Computed values

BEEF-vdW run on Zr2Co2Sn in P4/mbm, No. 127, +3% axial strain in the [001] direction finished: electronic DOS in a window of about ±0.2 eV centered on the Fermi energy = 0.958 states/eV per atom, ΔE vs. the undeformed cell = 5.167 meV per atom, uniaxial stress (+ tensile, − compressive) = 2.970 GPa
HSE06+D3 run on C15H30InN3O3S3 in P-1 (remark: doubtful: the cell isn't fully relaxed) finished: calculated electronic band gap = 5.00 eV
HSE12s run on moncheite (PtTe2), biaxial ε∥ = -2%, (0001) plane finished: calculated electronic band gap = 0.00 eV [observed: PtTe2 (layered 1T, P-3m1): band gap 0.5 eV (monolayer, scanning tunneling spectroscopy)]
PET-OMat-S (machine-learned potential) run on Pt7Ni4 in P-1, No. 2, biaxial ε∥ = -2%, (010) plane finished: cell volume per atom = 13.8 Å³/atom
PBEsol+D3(BJ) run on CH4N2Se in P4/nmm, at 0.5 GPa finished: CBM effective mass = 0.77 m_0
HLE17 run on Ca2Au2Ga3Al in Cm, No. 8 finished: calculated electronic band gap = 0.00 eV
PBEsol+DMFT run on Ba2YFe3O8 in P4/mmm, No. 123, biaxial ε∥ = -0.75%, (100) plane finished: maximum long-time d-shell magnetic moment in the paramagnetic phase = 4.651 μB, max. d-shell μ_inst = 4.684 μB
r2SCAN run on ZrTi6Sn4 in R-3m, No. 166, biaxial ε∥ = -1%, (0001) plane finished: electronic DOS in a window of about ±0.4 eV centered on the Fermi energy = 0.970 states/eV per atom, ΔE vs. the undeformed cell = 3.229 meV per atom, average of the two in-plane principal stresses (tension taken as positive) = -2.594 GPa
optPBE-vdW run on CoAu4Ni2Cu in P4mm, No. 99 finished: formation energy = 0.10 eV atom⁻¹
PBEsol run on Y3FeIn5 in P-62m, No. 189 (remark: not the ground state) finished: lowest zone-centre optic mode frequency (negative when imaginary) = 71.74 cm^-1
HSE06 run on Ni2F5 in C2/c finished: magnetic moment = 0.43 μB/atom
TM run on RuCu3Ga5 in I-4m2, No. 119 finished: electronic DOS in a window of about ±0.2 eV centered on the Fermi energy = 0.447 states/eV per atom
LDA run on KHCl2 in R-3m, No. 166 (remark: doubtful: it includes the strain energy of another functional's geometry) finished: formation energy = -1.43 eV atom⁻¹
r²SCANh run on zircon-type ScVO4 in I41/amd, -3.6% uniaxial strain along [001], other dimensions held finished: calculated electronic band gap = 4.09 eV [observed: unstrained ScVO4 (I41/amd): optical gap 3.49 eV (77 K, lowest band of the luminescence excitation spectrum)]
r2SCAN run on Co2Ag2Cu3 in I4mm (remark: doubtful) finished: electronic DOS in a window of about ±0.2 eV centered on the Fermi energy = 0.500 states/eV per atom, spin polarisation of the electronic states near the Fermi level = -48.01 %
PBEsol run on RhAu8 in I4/mmm, No. 139, -3% axial strain in the [001] direction finished: electronic DOS in a window of about ±0.2 eV centered on the Fermi energy = 0.540 states/eV per atom, ΔE vs. the undeformed cell = 1.373 meV per atom, uniaxial stress (+ tensile, − compressive) = -0.844 GPa